Computed values

| compound | symmetry | system | theory | remark | result | observed |
|---|---|---|---|---|---|---|
| alpha-cristobalite SiO2 | - | neutral O(i) center, simulation box of 24 atoms | DFT (PBE) | - | calculated largest gap near E_F 4.496 eV; calculated HOMO-LUMO gap 4.496 eV | undoped SiO2 (phase not stated): band gap = 9.0 eV (indirect) |
| In3ScBi2Sb2Te12 | - | sheet | PET-MAD-S 1.6 (machine-learned potential) | - | E_f -0.4 eV per atom | - |
| HfBaCCl | R3m | Sr(Ba) center, doped with 25% strontium | rSCAN | - | average DOS within approximately ±0.4 eV of the Fermi level 0.361 states/eV per atom | - |
| ordered Zn0.25Cd0.75Se | I-42m | - | MACE-MPA-0+D3(BJ) (machine-learned potential) | doubtful: it relaxed to a cell whose proportions differ from the given one's by over 8% | E_f -0.5 eV per atom | - |
| HfTaNbC3 | P3m1 | Ti substituting for Nb, 1 in 4 | WC | - | average DOS within approximately ±0.4 eV of the Fermi level 0.281 states/eV per atom | - |
| alpha-GeTe | R3m | (11-20) surface, 6.2 Å film | DFT (PBE) | - | E_vac − E_VBM 4.7 eV | - |
| defect chalcopyrite Al2CdTe4 | - | - | DFT (PBE) | - | one-third of the trace of the high-frequency dielectric tensor 7.987; orientationally averaged refractive index in the long-wavelength limit 2.826 | - |
| AlSb(110) | - | t_film = 4.4 Å | RPBE | - | EA 3.7 eV | electron affinity = 3.6 eV ((110) face, photoelectric threshold minus the band gap) |